Calculated properties

ordered MgTe0.2Se0.8 (space group Immm, #71) by TASK -> hole effective mass (harmonic mean over directions) 0.482 m_e
CaTlInPbI6 (space group R3) by SCAN (remark: doubtful) -> hole effective mass (harmonic mean over directions) 5.898 m_e
NbAg3Se2Te2 (space group Fmm2, #42), using the K3NbSe2Te2 cell parameters by optB88-vdW -> hole effective mass (harmonic mean over directions) 1.016 m_e
Ni2SiO4 (space group Fd-3m) by mBJ -> hole effective mass (harmonic mean over directions) 1.598 m_e, largest local magnetic moment (spin contribution) 1.781 Bohr magnetons; vs experiment: Ni2SiO4 (Pnma): ordered moment = 2.08 μB (for Ni, 2 K, neutron powder diffraction)
calcium cadmium oxide Ca2CdO3 (space group Immm, #71) by TM -> hole effective mass (harmonic mean over directions) 1.179 m_e
InAl5P6 (space group C222), -2.25% biaxial strain in the (001) plane by r²SCAN+D3(BJ) -> hole effective mass (harmonic mean over directions) 0.376 m_e, strain energy per atom 9.174 meV per atom, mean in-plane stress σ∥ (positive = tensile) -3.176 GPa
aluminium sulfide (space group I41md, #109), using the Al2Se3 cell parameters by PBEsol (remark: doubtful) -> hole effective mass (harmonic mean over directions) 1.153 m_e
Ca4N2HCl (space group R-3m, #166) by MGGAC (remark: doubtful) -> hole effective mass (harmonic mean over directions) 3.700 m_e
Mg6TiO8 (space group Fm-3m), +1% uniaxial strain along [001] by MS1 -> hole effective mass (harmonic mean over directions) 1.996 m_e
ScCuP2Se6 (space group P-31c) by r²SCAN+D3(BJ) -> hole effective mass (harmonic mean over directions) 1.220 m_e
TiPdPb (space group F-43m) by r2SCAN -> hole effective mass (harmonic mean over directions) 0.794 m_e, modulus of rigidity (Hill average) 40.83 GPa, Young's modulus (Voigt–Reuss–Hill average) 109.9 GPa, elastic stiffness coefficient c11 161.7 GPa, elastic stiffness coefficient c12 97.72 GPa
CH2ClI (space group Pna21, #33), under an applied pressure of 4 GPa by PBEsol+D3(BJ) -> hole effective mass (harmonic mean over directions) 1.325 m_e
aluminum tetraoxycarbide (space group Cmc21, #36), [010]–[100] shear strain: +2.25% by MGGAC (remark: doubtful) -> hole effective mass (harmonic mean over directions) 6.678 m_e
Cs3H2F (space group Immm, #71) by LDA -> hole effective mass (harmonic mean over directions) 1.086 m_e, optical transition energy (median) 7.586 eV
lanthanum tungsten oxide La2WO6 (space group Pmn21, #31), -2.25% biaxial (001) strain at constant perpendicular cell length by HSE06 (remark: doubtful) -> hole effective mass (harmonic mean over directions) 2.310 m_e
Zr4SnS10 (space group C2/m) by rev-vdW-DF2 -> hole effective mass (harmonic mean over directions) 0.688 m_e
cadmium diphosphide (space group Pna21, #33), under biaxial strain of +2% in the (100) plane by optB88-vdW -> hole effective mass (harmonic mean over directions) 0.551 m_e
CuPN2 (space group I-42d, #122), uniaxially strained by -2.4% along [001] by mTASK (remark: doubtful) -> hole effective mass (harmonic mean over directions) 2.390 m_e
copper aluminum fluoride CuAlF4 (space group P-43m, #215), under an applied pressure of 4 GPa by PBEsol (remark: doubtful) -> hole effective mass (harmonic mean over directions) 7.977 m_e
BaSrCl4 (space group P4/mmm), +2.4% biaxial strain in the (110) plane by r2SCAN -> hole effective mass (harmonic mean over directions) 1.144 m_e, strain energy per atom 7.114 meV per atom, mean in-plane stress σ∥ (positive = tensile) 1.615 GPa
Ga5PAs2Sb2 (space group I-4m2, #119) by M11-L -> hole effective mass (harmonic mean over directions) 0.114 m_e
lanthanum sodium bismuth sulfide LaNa2BiS4 (space group P-1, #2) by PBEsol -> hole effective mass (harmonic mean over directions) 0.933 m_e
tin niobium oxide Sn2Nb2O7 (space group C2/m, #12) by HLE17 -> hole effective mass (harmonic mean over directions) 0.836 m_e
antimony pentachloride (space group P21/c, #14) by r²SCAN+D3(BJ) -> hole effective mass (harmonic mean over directions) 2.305 m_e
Al2Cd3S5Se (space group R3, #146) by PBEsol -> hole effective mass (harmonic mean over directions) 0.913 m_e
germanium diselenide (space group I-42d, #122), under biaxial strain of +2.4% in the (001) plane by LAK -> hole effective mass (harmonic mean over directions) 0.570 m_e, strain energy per atom 1.781 meV per atom, mean in-plane stress σ∥ (positive = tensile) 0.439 GPa
r-boron nitride (space group R3m, #160) by r²SCAN+rVV10 (remark: doubtful) -> hole effective mass (harmonic mean over directions) 0.925 m_e
C2H4N2NiS4 (space group P21/c) by N12 (remark: doubtful) -> hole effective mass (harmonic mean over directions) 7.866 m_e
C4H9NO2Se (space group P-1, #2) by rVV10 (remark: doubtful: the cell isn't fully relaxed) -> hole effective mass (harmonic mean over directions) 2.408 m_e
lead cadmium sulfide Pb3Cd2S5 (space group I4/mmm, #139) by TASK -> hole effective mass (harmonic mean over directions) 0.303 m_e
Li2CAs2 (space group I4/mmm, #139) by PBEsol (remark: doubtful) -> hole effective mass (harmonic mean over directions) 0.194 m_e
C16H10ZnN4O2 (space group P-1, #2), under an applied pressure of 6 GPa by r2SCAN -> hole effective mass (harmonic mean over directions) 1.568 m_e